Cd2PCl in R3m, (11-20) surface, 4.3 Å film
functional: revPBE+D3
calculated energy band gap: 1.96 eV

ZnMg5O6 (100) surface in No. 12, d_slab = 6.4 Å
functional: GGA-PBE
E_surf: 0.88 J/m²

Hf4CN3 in No. 166, phosphorus substitutional on nitrogen (site 1 of 2), 1/12 substitution
functional: r2SCAN+rVV10
density of states within about 0.4 eV of the Fermi energy: 0.232 states/eV per atom

Al5P3As2 in No. 44
functional: vdW-DF-cx
remark: doubtful: it includes the strain energy of another functional's geometry
enthalpy of formation: -0.54 eV atom⁻¹

Hf5Ga3 in P63/mcm, neutral Hf vacancy (8-fold site), 32-atom cell, Ga-rich
functional: GGA-PBE
remark: doubtful: it includes the strain energy of another functional's geometry
formation energy: 1.61 eV

Mo3W4 (110) surface in No. 139, d_slab = 4.4 Å
functional: GGA-PBEsol
WF: 4.56 eV

L10 GaMn (101) surface, d_slab = 8.7 Å
functional: GGA-PBE
calculated energy band gap: 0.00 eV

Al5Ga3N8 in No. 156, lead substitutional on gallium (site 2 of 3), 16.7% Pb-doped
functional: TPSS
remark: doubtful: the moment doesn't fit the electron count, so bands are partly filled on this k-mesh
calculated max. energy gap near EF: 0.369 eV
calculated HOMO-LUMO gap: 0.000 eV

Na2KN9 in No. 12
functional: GGA-PBEsol
electron band mass: 1.22 m_e

PtTiSi2, (010) thin film, approximately 9 Å thick, indexed in the ordered unit cell, with Al on the outermost Si sites
functional: GGA-PBEsol
WF: 4.57 eV

CdCl2-type cobalt dichloride
functional: HSE
calculated energy band gap: 3.62 eV
experiment: optical gap 3.35 eV (single crystal, charge-transfer absorption edge)

WNb2CN2 (11-20) surface in No. 156, d_slab = 4.4 Å
functional: r²SCAN
WF: 4.05 eV

CdMgSTe in P3m1, (11-20) surface, 4.3 Å film
functional: HSE06@PBE
calculated energy band gap: 3.49 eV

Ni2Ti2SiGe in No. 31
functional: MS2
remark: doubtful: it includes the strain energy of another functional's geometry
enthalpy of formation: -0.74 eV atom⁻¹

aluminum antimonide in No. 119, tin substitutional on aluminum, doped with 6.25% tin and biaxially strained by -1.5% in the (001) plane
functional: DFT-LDA
remark: doubtful
cell parameter along the c axis: 6.291 Å

ReK2I4Cl2 in No. 139
functional: HSE
remark: doubtful: it includes the strain energy of another functional's geometry
excess enthalpy over a mechanical mixture of Fm-3m K2ReI6 and Fm-3m K2ReCl6: 7.968 meV atom⁻¹